Simulation summary

compound, symmetry, system, method, remark, result, experiment
Mg4YAu5, P4/mmm, "Ga substituting for Au (site 1 of 3), 1 in 20", r2SCAN meta-GGA, "doubtful: the k-mesh, or the interpolation on it, may be too coarse", lattice parameter a 3.345 angstrom; c lattice constant 16.65 angstrom, -
Hf3 N7 Ti4, "I4mm, no. 107", -, r2SCAN meta-GGA, -, lattice parameter a 3.100 angstrom; c lattice constant 30.67 angstrom, -
α-PbO2-type titanium dioxide, -, "Y dopant on a Ti site (Y_Ti), 1 of 8 replaced", r2SCAN meta-GGA, -, lattice parameter a 4.636 angstrom; lattice constant b 5.570 angstrom; c lattice constant 4.998 angstrom; ⟨d⟩ from the doped site to its 6 NNs 2.223 angstrom; volumetric strain based on volume per atom 5.191 %, -
Ni2 Si2 Tb1, "I4/mmm, no. 139", -, DFT (PBEsol), -, lattice parameter a 3.914 angstrom; c lattice constant 9.441 angstrom, "a = 3.958, c = 9.54 Å (diffraction)"
BaRhF6, R-3m, -, r2SCAN meta-GGA, -, lattice parameter a 7.470 angstrom; c lattice constant 7.185 angstrom, -
KMgTlSiTe4, I222, "Br substituting for Te, 1 in 16", HSE06 hybrid DFT, -, lattice parameter a 7.153 angstrom; lattice constant b 8.583 angstrom; c lattice constant 8.617 angstrom; ⟨d⟩ from the doped site to its 2 NNs 2.932 angstrom; volumetric strain based on volume per atom 0.834 %, -
Au1 Ga1 Te2, "I-42d, no. 122", "Hg dopant on a Ga site (Hg_Ga), 1 of 8 replaced", r2SCAN meta-GGA, -, lattice parameter a 6.245 angstrom; c lattice constant 12.45 angstrom; ⟨d⟩ from the doped site to its 4 NNs 2.807 angstrom; volumetric strain based on volume per atom 0.903 %, -
Cr5 Se2 Te6, "C2/m, no. 12", "Mn dopant on a Cr site (Mn_Cr) (next to 1 Cr, 1 Se and 5 Te), 1 of 10 replaced", r2SCAN meta-GGA, -, lattice parameter a 12.37 angstrom; lattice constant b 7.809 angstrom; c lattice constant 8.998 angstrom; ⟨d⟩ from the doped site to its 7 NNs 2.782 angstrom; volumetric strain based on volume per atom 0.278 %, -
La6AgGa, I4/mmm, -, r2SCAN meta-GGA, -, lattice parameter a 5.477 angstrom; c lattice constant 16.93 angstrom; ρ 6.613 g/cm3; average nearest-neighbour interatomic distance 3.333 angstrom; minimum atomic pair distance r_min 3.263 angstrom, -
Ga1 In3 Te4, "R-3m, no. 166", -, r2SCAN meta-GGA, -, lattice parameter a 4.354 angstrom; c lattice constant 42.54 angstrom; ρ 6.594 g/cm3; average nearest-neighbour interatomic distance 3.057 angstrom; minimum atomic pair distance r_min 3.041 angstrom, -
Co1 Ni2 Ti1, "P4/mmm, no. 123", "Fe dopant on a Ni site (Fe_Ni), 1 of 16 replaced", DFT (PBEsol), -, lattice parameter a 3.509 angstrom; c lattice constant 3.640 angstrom; ⟨d⟩ from the doped site to its 12 NNs 2.515 angstrom; volumetric strain based on volume per atom 0.256 %, -
NbSe4, P4/mcc, -, DFT (PBEsol), -, lattice parameter a 5.877 angstrom; c lattice constant 6.365 angstrom; ρ 6.176 g/cm3; average nearest-neighbour interatomic distance 2.552 angstrom; minimum atomic pair distance r_min 2.524 angstrom, -
In15 S16 Zr1, "Cm, no. 8", -, DFT (PBEsol), -, lattice parameter a 7.898 angstrom; lattice constant b 15.76 angstrom; c lattice constant 11.35 angstrom, -
Ag2 Gd1, "I4/mmm, no. 139", "Zr dopant on a Gd site (Zr_Gd), 1 of 9 replaced", DFT (PBEsol), -, lattice parameter a 3.677 angstrom; c lattice constant 9.173 angstrom; ⟨d⟩ from the doped site to its 10 NNs 2.969 angstrom; volumetric strain based on volume per atom -1.442 %, -
Au1 Mg3 Pd2 Y3, -, "(10-10)-oriented film, slab thickness of about 13 Å, surface indexed in the ordered cell", DFT (PBEsol), -, lattice parameter a 4.024 angstrom; lattice constant b 7.431 angstrom; average nearest-neighbour interatomic distance 2.793 angstrom; thickness excluding van der Waals radii 11.37 angstrom, -
Sc3Pt2, -, "(10-10) film, about 12 Å thick", DFT (PBEsol), -, lattice parameter a 4.534 angstrom; lattice constant b 5.575 angstrom; average nearest-neighbour interatomic distance 2.670 angstrom; thickness excluding van der Waals radii 10.19 angstrom, -